First-principles data

Crystal	Symmetry	Case	experiment	Theory	Calculated band-gap energy [eV]
Be2P3O6F7	R32, #155	-	-	DFT-r2SCAN	7.0
BiLi4S2Cl3	R-3m, #166	-	-	DFT-HSE06	2.5
CsAsO3	Cmc21, #36	-	-	DD-r²SCANH with spin-orbit coupling	7.9
tetragonal triuranium silicide	-	-	band gap = 0 eV (metallic, no gap)	DFT-PBE	0.0
VTlK2O4	Ccc2, #37	-	-	DFT-HSE06	2.8
Ba3P14	C2, #5	-	-	r²SCAN+rVV10	1.5
FeVH	Pmma, #51	-	-	DFT-r2SCAN	0.0
magnesium	Pm-3n, #223	-	Mg (P63/mmc): band gap = 0 eV (a metal, no gap)	DFT-r2SCAN	0.0
CrMo2O6	P21/c	-	-	DFT-PBE	0.0
OsSbAs	P2/m, #10	-	-	DFT-HSE06	0.9
Rb8LaFe	Cmcm	-	-	DFT-r2SCAN	0.0
T-La2CuO4	I4/mmm	-	-	DFT-HSE06	2.8
Ba3GeCl2	Immm, #71	spin polarization neglected	-	HSEsol	0.0
Tl2GeBr4Cl2	Imm2, #44	-	-	DFT-HSE06	1.6
NaAuTe	P63/mmc	-	-	HSE06 with spin-orbit coupling	0.0
ZnB2S4	I-4	-	-	r²SCANh	3.6
NaBaN	P-62m	-	-	DFT-HSE06	1.4
Au2SiS4	I222, #23	-	-	DFT-HSE06	1.4
CuBi2AgSe4	Imma, #74	-	-	DFT-HSE06	0.7
BiKF4	I41/amd, #141	-	-	DFT-HSE06	6.0
Cu2Y2SeS3	P-1, #2	-	-	DFT-HSE06	1.9
AlNaS2	R-3m, #166	-	-	DFT-HSE06	3.6
NiSc3C4	Immm, #71	-	band gap = 0 eV (a metal, no gap)	DFT-r2SCAN	0.0
cesium tetrachlorogallate	P21/m, #11	-	-	DFT-HSE06	5.8